cubic perovskite ZrBaO₃ by RPBE => elastic constant C33 266 GPa, elastic constant C44 81.5 GPa, elastic constant C66 81.5 GPa
BiSeI (space group Pnma) by HSE06+D3 => formation energy -0.5 eV/atom [observed: formation enthalpy = -102.4 kJ/mol (powder, 298 K, EMF with an ionic-liquid electrolyte)]